With DFT (r2SCAN), we obtain for SiGe2 (space group C2221) a ΔH_f of 0.2 eV/atom. With PET-OMAD-S (machine-learned potential), we obtain for Cu4Ge2SeSTe4 (space group Cm) a Voigt–Reuss–Hill shear modulus of 20.22 GPa, a VRH Young's modulus of 54.53 GPa, a maximum zone-centre phonon frequency ω_max of the modelled cell of 293.3 1/cm, an enthalpy of mixing ΔH_mix from the Imm2 end members Cu2GeSeTe2 and Cu2GeSTe2 of 0.666 meV/atom, a Poisson's ratio ν_H in the Hill approximation of 0.348 and a polycrystalline longitudinal sound velocity of 3.840 km s⁻¹. Calculations on a two-dimensional crystal of Zr2TiS6 (space group C2/m) (2-layer) with DFT-LDA yield an E_vac − E_CBM of 5.8 eV. Calculations on a (10-10) film of CuIn (about 11 Å thick, with Au for the outermost In) with DFT (PBEsol) yield a theoretical bandgap of 0.0 eV. Calculations on Hg substituting for In in LaZnIn (space group P63mc) (1 in 8) with DFT (PBEsol) yield a ΔE_sub of 0.2 eV. With DFT (r2SCAN), we obtain for Cs incorporated on the Rb sublattice (site 2 of 2) in Rb2ThSnS4 (space group P2/m) (1 of 8 replaced) a unit-cell parameter a of 7.421 Å, a lattice parameter b of 4.248 Å, a c of 7.998 Å, an average bond length at the dopant site (6 nearest neighbors) of 3.472 Å and a relative change in volume per atom of 0.913 %. Calculations on a neutral Cs vacancy in Cs3PS3 (space group R3m) (28-atom cell) with r²SCAN+rVV10 yield a total magnetic moment per cell of 1 μ_B and a maximum site-projected spin moment of 0.204 μ_B. With DFT (r2SCAN), we obtain for Ag2CuAl (space group P2/m) a density of states within about 0.4 eV of the Fermi energy of 0.270 states/eV per atom. With HSE06+D3(BJ), we obtain for a sheet of HfTa2Te6 (space group C2/m) (1 layer) a WF of 4.7 eV. Calculations on Ga incorporated on the Sn sublattice in InSnSb (space group P3m1) (25% Ga-doped) with r²SCAN-L yield a density of states within about 0.4 eV of the Fermi energy of 0.377 states/eV per atom. Calculations on the (10-10) surface of Mg6AuBi2 (space group P-62m) (13.2 Å film) with SCAN+rVV10 (remark: doubtful) yield a WF of 3.8 eV. When bulk MgSnN2 (alloy, Fm-3m) is measured, the band gap is 2.3 eV. With DFT (r2SCAN), we obtain for the (110) surface of MgSnN2 (space group I-42d) (8.5 Å film) a theoretical bandgap of 1.0 eV.